Simulation summary

L12 Pd₃Fe (Pm-3m, No. 221) (ferromagnetic order) was studied in r²SCAN, where its density of states within about 0.4 eV of the Fermi level equals 0.737 states/eV per atom, its spin polarisation near the Fermi level equals -48.73 % and its largest spin moment on one atom equals 3.507 μB. Experimentally, Pd3Fe (ordered AuCu3 type, Pm-3m) has an ordered moment of 2.73 μB (for Fe).
Within HSE, La5AgS8 (I-4) (+1.6% biaxial strain in the (100) plane) is found to have a calculated smallest direct gap of 2.763 eV, an energy relative to the unstrained cell of 3.729 meV/atom and a mean in-plane stress, positive in tension of 1.727 GPa.
Zn₆CoLa (P4/mmm, No. 123) was studied in PET-OMat-S (machine-learned potential) (remark: not the ground state), where its lowest optical phonon at the zone centre (negative if imaginary) equals 46.15 cm⁻¹.
AsTe (Fm-3m, No. 225) (+1.2% shear, axes [001] and [110]) was studied in r²SCAN, where its mean distance to the nearest neighbour equals 2.952 Å, its shortest distance from As to its first shell of neighbours equals 2.952 Å and its longest distance from As to its first shell of neighbours equals 2.952 Å.
Within GGA-PBEsol, Ga₅NSb₄ (Imm2, No. 44) is found to have an energy of formation of 0.0 eV/atom.
Within B3PW91, α-MoNiO₄ ((100) biaxial strain, ε = +0.8%) is found to have a calculated band gap of 4.3 eV. When unstrained MoNiO4 (C2/m) is measured, the band gap is 2.2 eV.
Within HSE, Cu₃AsSe₄ (Pm, No. 6) is found to have a calculated band gap of 0.0 eV. As measured, Cu3AsSe4 (I-42m) has a band gap of 0.88 eV (298 K).
Within r²SCAN, In₄NAs₃ (P3m1, No. 156) (in the In₄NP₃ lattice) is found to have a mean distance to the nearest neighbour of 2.404 Å and a mean distance from the As site to its 4 nearest neighbours of 2.531 Å.
CrRh2 (I4/mmm) was studied in HSE, where its volume equals 13 Å³/atom.
Fe₃Cr₅Mn₃Si₅ (R3m, No. 160) ((0001) biaxial strain, ε = +1.5%) was studied in r²SCAN (remark: doubtful: the cells may be in different spin or electronic states, so their differences needn't come from the stated change), where its density of states within about 0.4 eV of the Fermi level equals 0.602 states/eV per atom.
Within r²SCAN, Ag₆Ti₂HfMg₃ (Cmmm, No. 65) (under uniaxial strain of +2% in the [100] direction) is found to have a lattice constant a of 4.435 Å, a lattice constant b of 13.01 Å, a lattice constant c of 7.527 Å, a density of 7.607 g/cm³, a mean distance to the nearest neighbour of 2.850 Å and a shortest distance from Mg to its first shell of neighbours of 2.842 Å.
Within PET-OMat-S (machine-learned potential), Bi₂Pb₂NaRb (P3m1, No. 156) is found to have a shear modulus (Hill average) of 7.18 GPa, a Young's modulus (Hill average) of 18.67 GPa, an elastic constant C11 of 26.22 GPa, an elastic constant C12 of 9.67 GPa, an elastic constant C13 of 12.43 GPa and an elastic constant C33 of 19.05 GPa.
Nb8CuNi3In12 (R-3m) was studied in PET-OMat-S (machine-learned potential), where its volume equals 19 Å³/atom.
Within r²SCAN, ZnRu₃Mn₂ (P-3m1, No. 164) (remark: doubtful) is found to have a volume of 13 Å³/atom.
C17H10FN3O2 (P-1) (at 1.5 GPa) was studied in r2SCAN+D3(BJ), where its volume equals 9 Å³/atom. As measured, C17H10FN3O2 (P-1) at ambient pressure has a volume of 10.26 Å³/atom (293 K, diffraction).
Within GGA-PBEsol, BiScO₄ (Cmmm, No. 65) (remark: doubtful: the gap is so narrow that the bands may be inverted) is found to have a mean electron mass of 0.21 m_e.
Within optB88-vdW, La3Mn2N3P2 (I4/mmm) (remark: doubtful: it includes the strain energy of another functional's geometry) is found to have an energy of formation of -1.3 eV/atom.
Mn₂Ni₃Co (P3m1, No. 156) was studied in RPA@PBEsol (remark: doubtful: it includes the strain energy of another functional's geometry), where its energy of formation equals 0.0 eV/atom.
Within rev-vdW-DF2, MoSSe (Cm, No. 8) is found to have a volume of 19 Å³/atom.
Ni₄RhFe (Amm2, No. 38) was studied in PBEsol+DMFT, where its largest lasting moment of a d shell in the paramagnet equals 2.621 μB and its largest instantaneous moment of a d shell equals 2.831 μB.
C₂₂H₂₄Se₄ (P-1, No. 2) was studied in rVV10 (remark: doubtful: the cell isn't fully relaxed), where its volume equals 10 Å³/atom.
Within HSE06+D3(BJ), VOBr₂ (Immm, No. 71) (AFM, alternating (001) planes) is found to have a net moment of 0.0 μB/atom.
Ni₃CuBa₂P₈ (P-4m2, No. 115) (under uniaxial strain of -1.2% in the [110] direction) was studied in GAM, where its density of states within about 0.4 eV of the Fermi level equals 0.323 states/eV per atom, its energy relative to the unstrained cell equals 0.973 meV/atom and its uniaxial stress, positive in tension equals -1.315 GPa.
Within rev-vdW-DF2, wurtzite MgTe (P63mc) is found to have a volume of 34 Å³/atom. Measurements on MgTe (P63mc) find a volume of 32.42 Å³/atom (diffraction).